Calculated properties

orthorhombic B3AlP3As in Amm2, at 4.5 GPa
functional: GGA-PBEsol
volume: 13.7 Å3/atom

orthorhombic TiZnNi6 in Cmmm
functional: SevenNet-0 (machine-learned potential)
volume: 11.5 Å3/atom

monoclinic In3GaAlSb5 in Cm
functional: r2SCAN+SOC
volume: 32.6 Å3/atom

monoclinic In2GaAlP3Sb in Cm, -2% biaxial strain in the (001) plane
functional: GGA-PBEsol
volume: 24.2 Å3/atom

orthorhombic CsRbC2N2 in Pmm2
functional: HSE
volume: 29.6 Å3/atom

rhombohedral Y6BiO12 in R-3, -0.8% uniaxial strain along [0001]
functional: r2SCAN+SOC
volume: 13.9 Å3/atom

hexagonal KAgTe in P-6m2
functional: DFT-LDA
volume: 29.5 Å3/atom

orthorhombic TiFeB2 in Amm2
functional: SevenNet-l3i5 (machine-learned potential)
volume: 9.2 Å3/atom

PtAu in Pmmn
functional: r²SCAN
volume: 16.3 Å3/atom

Nb8Cu2AlIn in P422
functional: MACE-MPA-0 (machine-learned potential)
volume: 17.5 Å3/atom

orthorhombic Ru3PtAl4 in Pmmm
functional: HSE12s
volume: 13.2 Å3/atom

WRuCoNi in Pmmm, +3% biaxial strain in the (001) plane
functional: PET-OMat-S (machine-learned potential)
volume: 13.1 Å3/atom

monoclinic Cd4Zn2Se3STe2 in C2
functional: r²SCAN
volume: 28.1 Å3/atom

rhombohedral Hf3Se5Te in R3
functional: PET-OMat-S+D3(BJ) (machine-learned potential)
volume: 25.2 Å3/atom

rhombohedral Ba3LaY3O9 in R3
functional: MACE-MPA-0+D3(BJ) (machine-learned potential)
volume: 17.9 Å3/atom

tetragonal Ru2Rh4InGa5 in I4/mmm
functional: PET-OMat-S (machine-learned potential)
volume: 14.5 Å3/atom

VPt in P4/mmm
functional: r2SCAN-L
volume: 14.2 Å3/atom
expt.: volume = 14.08 Å³/atom (diffraction)

orthorhombic MoSi2 in Cmcm
functional: DFT-LDA
volume: 13.3 Å3/atom
expt.: MoSi2 (I4/mmm): volume = 13.42 Å³/atom (diffraction)

CaCl2-type GeO2, at 4.5 GPa
functional: MACE-MPA-0 (machine-learned potential)
volume: 9.5 Å3/atom
expt.: GeO2 (P42/mnm) at ambient pressure: volume = 9.23 Å³/atom (diffraction)

tetragonal TaIrPtNi in I-4m2
functional: PET-OMat-S (machine-learned potential)
volume: 14.6 Å3/atom

NaCaP in P-62m
functional: PET-MAD-S 1.6+D3(BJ) (machine-learned potential)
volume: 22.0 Å3/atom

rhombohedral La2InFeO6 in R-3
functional: CAM-B3LYP
remark: not the ground state
volume: 13.1 Å3/atom

orthorhombic SiSe2 in Ibam, at 6 GPa
functional: SevenNet-l3i5+D3(BJ) (machine-learned potential)
remark: doubtful: it relaxed to a cell whose proportions differ from the given one's by over 8%
volume: 21.7 Å3/atom
expt.: SiSe2 (Ibam) at ambient pressure: volume = 28.28 Å³/atom (diffraction)

ScSbO4 in Cmmm, -2% biaxial strain in the (010) plane
functional: GGA-PBEsol
volume: 11.5 Å3/atom

orthorhombic SeOF2 in Pca2_1
functional: DFT-LDA
volume: 12.5 Å3/atom
expt.: volume = 16.44 Å³/atom (diffraction)

hexagonal CuF3 in P6_322
functional: GAM
volume: 11.5 Å3/atom

hexagonal NaLuO2 in P6_3/mmc, -2% uniaxial strain along [1-100]
functional: r2SCAN+rVV10
volume: 12.9 Å3/atom

chalcopyrite CdGeP2, -1% biaxial strain in the (110) plane
functional: r²SCAN
volume: 22.2 Å3/atom
expt.: unstrained CdGeP2 (I-42d): volume = 22.15 Å³/atom (diffraction)

β-Mg2Si, +2% uniaxial strain along [111]
functional: GGA-PBEsol
volume: 21.4 Å3/atom
expt.: unstrained Mg2Si (Fm-3m): volume = 21.34 Å³/atom (diffraction)

rhombohedral Y2SiSe in R-3m
functional: r2SCAN+D3(BJ)-ATM
volume: 24.6 Å3/atom

cubic Nb6InSn in Pm-3, +2% uniaxial strain along [001]
functional: r²SCAN
volume: 18.8 Å3/atom

trigonal CaLa2Te3 in P-3m1
functional: HSE
volume: 33.3 Å3/atom